DFT results

vacancy-ordered double perovskite Rb2TiCl6 was studied in rSCAN, where its atomic volume equals 27.4 Å³ per atom. When Rb2TiCl6 (Fm-3m) is measured, the volume is 27.13 Å³/atom (diffraction).
Within MACE-MPA-0 (machine-learned potential), α-cristobalite SiO2 in P41212 is found to have an atomic volume of 15.5 Å³ per atom. Experiment gives it a volume of 14.40 Å³/atom (338 K, diffraction).
Within PBEsol, ZrPt2NiSi4 in Pm (+1.2% uniaxial strain along [001]) is found to have an atomic volume of 15.2 Å³ per atom.
Within r2SCAN+D3(BJ), BiNbC2 in P63mc (1 GPa) is found to have an atomic volume of 18.6 Å³ per atom.
HfSi3C2Ge2 in P3m1 was studied in rVV10, where its atomic volume equals 15.5 Å³ per atom.
PbSnS2 in R-3m was studied in PBE, where its atomic volume equals 26.0 Å³ per atom.
Within PET-OMat-S (machine-learned potential), La2Au2MgSn in P3m1 is found to have an atomic volume of 26.8 Å³ per atom.
Ga3AlO6 in R3 was studied in MACE-MPA-0+D3(BJ) (machine-learned potential), where its atomic volume equals 9.5 Å³ per atom.
Within rVV10, InCuSe in Pma2 is found to have an atomic volume of 24.8 Å³ per atom. Measurements on InCuSe (F-43m) find a volume of 16.16 Å³/atom (diffraction).
GaAl2BAs4 in Cm (3 GPa) was studied in GFN1-xTB (tight binding) (remark: doubtful: it relaxed to a cell whose proportions differ from the given one's by over 8%), where its atomic volume equals 17.8 Å³ per atom.
LaGe2TaO8 in I-4m2 was studied in PBEsol+U, where its atomic volume equals 12.6 Å³ per atom.
Within PBE, Mg2Si in Fm-3m is found to have an atomic volume of 21.4 Å³ per atom. In experiments on it, the volume is 21.34 Å³/atom (diffraction).
InHF2 in P4/mmm was studied in PBE, where its atomic volume equals 16.9 Å³ per atom.
Cs2Zn2Sb2SeS5 in Cm was studied in PET-MAD-S 1.6 (machine-learned potential), where its atomic volume equals 28.9 Å³ per atom.
Zr4CAs4 in I4/mmm (1 GPa) was studied in PBEsol, where its atomic volume equals 25.5 Å³ per atom.
Within PBE+U, Na2MnRhF7 in Imma is found to have an atomic volume of 14.0 Å³ per atom.
Within PBEsol, wolframite-type GaTaO4 in P2/c is found to have an atomic volume of 10.6 Å³ per atom.
Within SevenNet-l3i5 (machine-learned potential), MnRuAs in P-62m (biaxial ε∥ = +1.5%, (0001) plane) is found to have an atomic volume of 15.1 Å³ per atom. Experiment gives unstrained MnRuAs (P-62m) a volume of 14.76 Å³/atom (diffraction).
IrCo in R-3m was studied in PBE (remark: not the ground state), where its atomic volume equals 12.9 Å³ per atom.
CsBrF in I4/mmm was studied in PET-MAD-S 1.6+D3(BJ) (machine-learned potential), where its atomic volume equals 30.4 Å³ per atom.
Within rev-vdW-DF2, Ge4SSe2Te in Pm (uniaxial strain ∥ [100]: +2%) is found to have an atomic volume of 24.5 Å³ per atom.
Within SevenNet-0 (machine-learned potential), KLaSn2O6 in I-42m is found to have an atomic volume of 13.7 Å³ per atom.
Ni9Al2Ge in P4/mmm (biaxial ε∥ = +2.25%, (100) plane) was studied in SevenNet-l3i5 (machine-learned potential), where its atomic volume equals 11.4 Å³ per atom.
Within r2SCAN+D3(BJ), ZrSi2O6 in C2 is found to have an atomic volume of 14.8 Å³ per atom.